We ran GGA-PBE on Rb5PI2 (space group #123) and found that its calculated band-gap energy is 0.6 eV.

We ran r²SCAN+D3(BJ) on demicheleite-(Cl) (BiSCl) (under biaxial strain of +1% in the (001) plane) and found that its atomic volume is 26 Å³/atom. Experiment gives unstrained BiSCl (Pnma) a volume of 25.79 Å³/atom (diffraction).

When PbCd4SeTe4 (space group #160) is calculated with DFT-LDA, the calculated minimum direct energy gap is 0.523 eV.

When intermetallic Au3CdPb (space group #156) is calculated with PET-OMAD-S (machine-learned potential), the atomic volume is 21 Å³/atom.

When intermetallic Hf3Nb (space group #25) (keeping the Hf3Zr lattice) is calculated with GGA-PBEsol, the electronic density of states near the Fermi level (within about 0.2 eV) is 1.315 states/eV per atom and the Fermi velocity averaged over the Fermi surface is 2.672 10⁵ m/s.

When W2NbCN2 (space group #6) is calculated with GGA-PBE, the electronic density of states near the Fermi level (within about 0.2 eV) is 0.343 states/eV per atom.

We ran PBE+U on Ba2SrCr2O6 (barium strontium chromium oxide) (space group #139) and found that its cell length a is 4.011 Å and its unit-cell parameter c is 20.82 Å.

When BaSrMo2O6 (barium strontium molybdenum oxide) (space group #123) (under biaxial strain of -2.4% in the (001) plane) is calculated with GGA-PBEsol, the cell length a is 3.893 Å, the unit-cell parameter c is 8.072 Å, the volumetric mass density is 6.963 g/cm^3, the mean NN distance is 2.122 Å, the d_min(Mo–first shell) is 1.946 Å and the distance from Mo to its farthest first-shell neighbor is 2.050 Å.

We ran GGA-PBE on CaHfO2F2 (space group #160) (-2.4% axial strain along [11-20] at fixed cross-section) and found that its calculated minimum direct energy gap is 5.681 eV.

We ran GGA-PBEsol on cubic perovskite BaTiO3 (under biaxial strain of -1.5% in the (001) plane) (remark: without LO-TO splitting) and found that its highest Γ-point phonon frequency is 487 cm⁻¹. As measured, unstrained BaTiO3 (tetragonal perovskite, P4mm) has a highest zone-centre phonon of 520 cm⁻¹ (powder, 300 K, Raman spectroscopy).

When MoSeS (space group P-3m1) (-1% uniaxial strain along [11-20]) is calculated with r²SCAN+D3(BJ), the cell length a is 3.231 Å, the unit-cell parameter c is 25.38 Å, the volumetric mass density is 6.031 g/cm^3, the mean NN distance is 2.459 Å, the d_min(Se–first shell) is 2.507 Å and the distance from Se to its farthest first-shell neighbor is 2.516 Å.

When BaSb2O6 (space group #162) (under biaxial strain of -3.6% in the (11-20) plane) is calculated with GGA-PBEsol, the atomic volume is 15 Å³/atom. Measurements on unstrained BaSb2O6 (P-31m) find a volume of 15.59 Å³/atom (294 K, diffraction).

We ran PET-OMAD-S (machine-learned potential) on 2H-CuGaO2 (space group P63/mmc) (-1% biaxial strain in the (0001) plane) and found that its strain energy Es is 1.934 meV per atom and its mean in-plane stress σ∥ (positive = tensile) is -2.917 GPa.

When EuSrO2 (europium strontium oxide) (space group #6) is calculated with GGA-PBE, the volumetric mass density is 6.678 g/cm^3, the mean NN distance is 2.547 Å, the cell length a is 6.282 Å, the lattice parameter b is 3.622 Å, the unit-cell parameter c is 8.904 Å and the cell angle beta (conventional cell) is 90.01 deg.

When A15 Nb3Sn (space group Pm-3n) is calculated with r²SCAN, the cell length a is 5.304 Å, the volumetric mass density is 8.848 g/cm^3 and the mean NN distance is 2.730 Å. Experimentally, it has a = 5.29 Å (beta-W type, 75.1 at.% Nb) and a density of 8.95 g/cm³ (Cr3Si type).

We ran GGA-PBE on TiVP2 (titanium vanadium phosphide) (space group #44) and found that its electronic density of states near the Fermi level (within about 0.2 eV) is 0.915 states/eV per atom, its Fermi velocity averaged over the Fermi surface is 1.800 10⁵ m/s, its spin polarization near the Fermi level is -18.72 % and its maximum site-projected spin moment is 0.164 Bohr magnetons.